Simulation summary

As measured, Ge (Fd-3m) has a volume of 22.63 Å³/atom (diffraction). We ran DFT (PBE) on Ge (space group Ia-3) and found that its volume is 22.0 Å³/atom.